DFT results

Within r²SCAN, hexagonal LaCu₂ [P6/mmm] is found to have a density of 7.13 g/cm^3, an energy above the convex hull of competing phases of -45 meV per atom, a cohesive energy of the solid of 4.10 eV/atom and a DOS(EF) of 0.58 per eV per atom.
monoclinic Li₃LuI₆ [C2/m] was studied in r²SCAN+rVV10, where its average volume per atom equals 32 A^3/atom.
Within GGA-PBEsol, orthorhombic ZnPd₂AuO₆ [Cmmm] is found to have a thermal pressure coefficient at 300 K (PBEsol) of 3.97 MPa/K and an abs(mean αL) (PBEsol, 300 K) of 7.1 ppm/K.
tetragonal SiS2 [I-42d] was studied in HSE, where its calculated energy band gap equals 3.9 eV.
Within r²SCAN, cubic Ni₃InC [Pm-3m] is found to have an average volume per atom of 11 A^3/atom.
As measured, K3As (P63/mmc) has a formation enthalpy of -190 kJ/mol (298 K, thermochemical tables). hexagonal K₃As (potassium arsenide) [P6₃/mmc] was studied in r²SCAN, where its formation energy per atom equals -0.5 eV/atom.
As measured, LiScP2O7 (P21) has a volume of 12.46 Å³/atom (diffraction). Within r²SCAN, monoclinic LiScP₂O₇ (lithium scandium pyrophosphate) [C2] is found to have an average volume per atom of 11 A^3/atom.
Within r²SCAN+rVV10, Bi2IBr [C2/m] is found to have an electron DOS mass of 0.20 m0, a minimum directional electron effective mass of 0.15 m0, a m*e along the heaviest axis of 0.30 m0, an interband spacing to the next-higher band at the electron band edge of 0.26 eV, a hole density-of-states effective mass of 0.42 m0 and a minimum eigenvalue of the hole effective-mass tensor of 0.26 m0.